1. MgMo$_5$Zn$_4$Al$_{10}$ (#87): DFT-r2SCAN formation energy -0.3 eV per atom
2. FeAlGe (#107): DFT-r2SCAN largest atomic moment 1.56 μB, magnetisation 0.00 T, size of the spin polarisation at Fermi level 0.00 %, lead of parallel spins over the best other order -16 meV per magnetic atom
3. TlVMoO$_6$ (#2): DFT-PBEsol formation energy -2.0 eV per atom
4. ordered Mg$_{0.5}$Zn$_{0.5}$O (110) surface (#26): DFT-r2SCAN surface energy 1.3 J/m²
5. Na$_2$Ba$_4$C$_{12}$H$_7$ (#164): DFT-r2SCAN bulk modulus 81 GPa
6. CsAgHfTe$_3$ (#11): r2SCAN+rVV10 net magnetic moment 0.0 μB per atom
7. TbYSb$_2$ (#123), hydrogen interstitial defect (H$_{\mathrm{i}}$): DFT-r2SCAN (remark: 4f moments left out) change of the cell's net moment with one H atom added 0.00 μB
8. RbNi$_6$In$_3$Sb$_2$ (#164): r2SCAN+rVV10 calculated band gap 0.0 eV
9. Sc$_3$HfHgB$_7$ (#147): DFT-r2SCAN formation energy -0.9 eV per atom
10. ZnV$_2$O$_6$ (#68): DFT-HSE06 calculated band gap 2.8 eV [measured: ZnV2O6 (C2/m): band gap = 2.09 eV (powder, diffuse reflectance)]
11. ordered Na$_{0.875}$Li$_{0.125}$ (#123): DFT-r2SCAN density 0.98 g/cm³, energy above competing phases 15 meV/atom, cohesive energy 1.13 eV/atom, states at Fermi level 0.43 per eV per atom
12. PaTe3 (P21/m): r2SCAN+rVV10 (remark: the magnetic order is undecided) net magnetic moment 0.0 μB per atom
13. ScHfRu$_2$ (#225): DFT-r2SCAN volume 16 Å³ per atom
14. MnFe$_4$Al (001) surface (#51): DFT-r2SCAN work function 3.8 eV
15. YNi$_4$Ge (#180): DFT-r2SCAN bulk modulus 162 GPa
16. NiAs-type NbS: DFT-r2SCAN formation energy -1.1 eV per atom